When Li3Mg2 (space group C2/m) is calculated with DFT (PBE) (remark: without LO-TO splitting), the maximum zone-center phonon frequency (no LO-TO splitting) is 330 cm⁻¹.
When cubic Mg4Te3S (space group Pm-3m) is calculated with DFT (PBEsol), the electron band mass is 0.23 m0.
We ran DFT (LDA) on the (11-20) surface plane of rhombohedral AlNbN2 (space group R-3m) (film thickness 7.2 Å) and found that its work function is 3.94 eV.
When HfN (space group Immm) is calculated with DFT (PBE), the D(E) averaged from about 0.4 eV below to about 0.4 eV above EF is 0.304 states/eV per atom, the Drude plasma energy ħω_p averaged over directions is 9.151 eV and the bulk resistivity × MFP, directional mean is 6.577 10⁻¹⁶ Ω m². Experiment gives HfN (Fm-3m) a plasma energy of 8.01 eV (film, 295 K, Drude-Lorentz fit to published optical spectra).
When the (100) surface plane of orthorhombic InGa2Al2P5 (space group Imm2) (film thickness 5.9 Å) is calculated with SCAN (remark: doubtful: it includes the strain energy of another functional's geometry), the surface energy γ is 0.99 J/m2.
We ran PBE+D3(BJ) on CaPb3I8 (space group P-3m1) and found that its volume per atom is 41.3 Å³/atom.
When the (110) surface plane of tetragonal BiTaO4 (space group I4_1/amd) (film thickness 5.3 Å) is calculated with DFT (PBE), the EA is 4.36 eV.
When the (001) surface plane of FeSi-type CoSi (film thickness 13.2 Å) is calculated with optB86b-vdW, the work function is 4.72 eV. In experiments on CoSi (P213), the work function is 4.87 eV (polycrystal).
We ran DFT (PBEsol) on Pb2HfZrO6 (space group R3m) and found that its calculated largest energy gap near the Fermi level is 3.006 eV and its calculated energy of the lowest unoccupied state relative to the highest occupied state is 3.006 eV.
When a 2D sheet of rucklidgeite (PbBi2Te4) (1-layer-thick film) is calculated with r²SCAN+rVV10, the EA is 4.32 eV.
When the (010) surface plane of orthorhombic Ni2GeSi (space group Pmc2_1) (film thickness 11.2 Å) is calculated with r²SCAN+rVV10, the work function is 4.45 eV.
We ran DFT (PBE) on monoclinic Li2HfMoO6 (space group C2) and found that its volume per atom is 12.6 Å³/atom.
We ran PET-MAD-S 1.6 (machine-learned potential) on the (100) surface of monoclinic GaAlO3 (space group C2/m) (5.8 Å film) and found that its surface energy γ is 0.77 J/m2.
When substitutional S on the As site (site 1 of 2) in triclinic Al5PAs2Sb2 (space group P1) (substituted fraction x = 1/6) is calculated with DFT (LDA), the calculated largest energy gap near the Fermi level is 0.798 eV and the calculated energy of the lowest unoccupied state relative to the highest occupied state is 0.000 eV.
When a neutral Cd vacancy (site 1 of 2) in monoclinic MgCd2Zn3O6 (space group Cm) (simulation box of 36 atoms) is calculated with r²SCAN+D4, the calculated largest energy gap near the Fermi level is 1.006 eV and the calculated energy of the lowest unoccupied state relative to the highest occupied state is 0.000 eV.
When rhombohedral PtAg3Cu4 (space group R3m) is calculated with DFT (PBEsol), the ΔHf is 0.05 eV per atom.
We ran DFT (PBE) on orthorhombic BaSrTiNbO6 (space group Pmmm) and found that its volume per atom is 13.2 Å³/atom.
When the (010) surface of Ru2P (space group Pnma) (5.8 Å film) is calculated with DFT (PBEsol), the avg. NN distance rNN is 2.313 Å, the vertical distance between the film's topmost and bottommost nuclei is 4.011 Å and the minimum atomic pair distance r_min is 2.279 Å.
When the (001) surface plane of cubic MoAl12 (space group Im-3) (film thickness 3.8 Å) is calculated with PET-OMAD-S (machine-learned potential), the surface energy γ is 1.36 J/m2.
When substitutional Bi on the Sb site in cuprostibite (Cu2Sb) (substituted fraction x = 1/8) is calculated with DFT (r2SCAN), the D(E) averaged from about 0.4 eV below to about 0.4 eV above EF is 0.273 states/eV per atom.
When the (111) surface plane of cubic Au (space group Fm-3m) (film thickness 14.2 Å) is calculated with DFT (PBE), the work function is 5.20 eV. Experiment gives it a work function of 5.3 eV (single crystal, (111) face).
We ran PBE+D3 on monoclinic K6Cl5Br (space group P2/m) (remark: doubtful) and found that its direction-averaged hole mass mh (harmonic mean) is 2.400 m0.
We ran DFT (LDA) on Cd2Zn8Te5SSe4 (space group Pm) and found that its mean bond length at the S site for 4-fold coordination is 2.451 Å and its mean bond length at the Te site for 4-fold coordination is 2.611 Å.
When HfZrCN (space group R3m) is calculated with DFT (PBEsol), the cell length a is 3.239 Å and the unit cell dimension c is 15.90 Å.